## Zr3Mg [Pmmm]
DFT (LDA) results
remark: doubtful
mean Fermi velocity: 2.489 10⁵ m/s

## AgPd2Sn [P4mm, tetragonal]
r2SCAN-L results
remark: doubtful
mean Fermi velocity: 5.766 10⁵ m/s

## HfPdGa [P-6m2, hexagonal]
WC results
remark: doubtful
mean Fermi velocity: 4.492 10⁵ m/s

## RuIrGa2 [Fm-3m]
TM results
remark: doubtful
mean Fermi velocity: 7.678 10⁵ m/s

## Zr2C [P-3m1, trigonal]
DFT (r2SCAN) results
remark: doubtful
mean Fermi velocity: 3.271 10⁵ m/s

## Y2NiIn [P4/mmm, tetragonal]
DFT-PBEsol results
remark: doubtful
mean Fermi velocity: 4.121 10⁵ m/s

## Ca2AgSn [P4/mmm]
DFT (r2SCAN) results
remark: doubtful
mean Fermi velocity: 7.399 10⁵ m/s

## InGaNBi [P3m1]
AM05 results
remark: doubtful
mean Fermi velocity: 7.292 10⁵ m/s

## Nb2PtNi [P4/mmm, tetragonal]
r2SCAN-L results
remark: doubtful
mean Fermi velocity: 4.395 10⁵ m/s

## Ag2In [R3m, rhombohedral]
BEEF-vdW results
remark: doubtful
mean Fermi velocity: 10.21 10⁵ m/s

## PtTe [P42/mmc, tetragonal]
rev-vdW-DF2 results
remark: doubtful
mean Fermi velocity: 3.326 10⁵ m/s

## MgGa3 [Pm-3m, cubic]
SCAN results
remark: doubtful
mean Fermi velocity: 12.81 10⁵ m/s

## MoCu [P21/m, monoclinic], on the lattice of MoAg
MS-PBEl results
remark: doubtful
mean Fermi velocity: 4.358 10⁵ m/s

## Pt2CuAl [Pmmm, orthorhombic]
DFT (r2SCAN) results
remark: doubtful
mean Fermi velocity: 8.912 10⁵ m/s

## Nb3In [Cmmm]
MS-B86bl results
remark: doubtful
mean Fermi velocity: 4.305 10⁵ m/s

## MgIrP [P-6m2, hexagonal]
DFT (r2SCAN) results
remark: doubtful
mean Fermi velocity: 6.544 10⁵ m/s

## CaRhP [P-6m2, hexagonal]
DFT (LDA) results
mean Fermi velocity: 4.688 10⁵ m/s
shear modulus (Hill average): 39.23 GPa
Young's modulus (Hill average): 104.7 GPa
elastic constant C11: 216.1 GPa
elastic constant C12: 146.4 GPa
elastic constant C13: 60.35 GPa

## ZnGe [Cm]
hybrid DFT (HSE06) results
remark: doubtful
mean Fermi velocity: 8.055 10⁵ m/s

## SrZn2In [F-43m, cubic]
DFT (r2SCAN) results
remark: doubtful
mean Fermi velocity: 10.41 10⁵ m/s

## AuCu [Pm-3m, cubic]
LAK results
remark: doubtful
mean Fermi velocity: 10.85 10⁵ m/s

## VPt3 [Pm-3m, cubic], -1.5% uniaxial strain along [001]
DFT (r2SCAN) results
remark: doubtful
mean Fermi velocity: 2.938 10⁵ m/s

## TaCu2Al [Fm-3m, cubic]
optB88-vdW results
mean Fermi velocity: 3.532 10⁵ m/s

## orthorhombic CuTe
HSE06+D3(BJ) results
mean Fermi velocity: 8.596 10⁵ m/s

## B2 ScZn [Pm-3m]
LDA+SOC results
remark: doubtful
mean Fermi velocity: 3.129 10⁵ m/s

## CaSn2Bi [P4/mmm, tetragonal]
DFT-PBEsol results
remark: doubtful
mean Fermi velocity: 6.951 10⁵ m/s

## LaScZn2 [Fm-3m, cubic]
TPSS results
mean Fermi velocity: 2.716 10⁵ m/s

## V2RhGa [P4/mmm, tetragonal]
MS-PBEl results
remark: doubtful
mean Fermi velocity: 3.195 10⁵ m/s

## In3Ga [Pm-3m, cubic]
hybrid DFT (HSE06) results
remark: doubtful
mean Fermi velocity: 12.90 10⁵ m/s

## body-centered cubic V, -1.5% uniaxial strain along [111]
AM05 results
mean Fermi velocity: 4.074 10⁵ m/s
Drude plasma energy (mean over directions): 8.433 eV
Drude plasma energy (in the basal plane): 8.427 eV
Drude plasma energy (along c): 8.447 eV
resistivity times mean free path, ρλ (mean over directions): 3.365 10⁻¹⁶ Ω m²
resistivity times mean free path, ρλ (in the basal plane): 3.353 10⁻¹⁶ Ω m²
lab value: unstrained V (Im-3m): plasma energy = 5.16 eV (Drude fit by eye to infrared optical constants), plasma energy = 5.2 eV

## Hf2ZnN [R-3m, rhombohedral], +1.2% biaxial strain in the (0001) plane
DFT-PBEsol results
remark: doubtful
mean Fermi velocity: 4.360 10⁵ m/s

## YRhC2 [Amm2], +2% uniaxial strain along [010], other dimensions held
r2SCAN+D3(BJ)-ATM+SOC results
remark: doubtful
mean Fermi velocity: 3.639 10⁵ m/s

## ScInCdAl [Pmmm]
DFT (LDA) results
remark: doubtful
mean Fermi velocity: 7.217 10⁵ m/s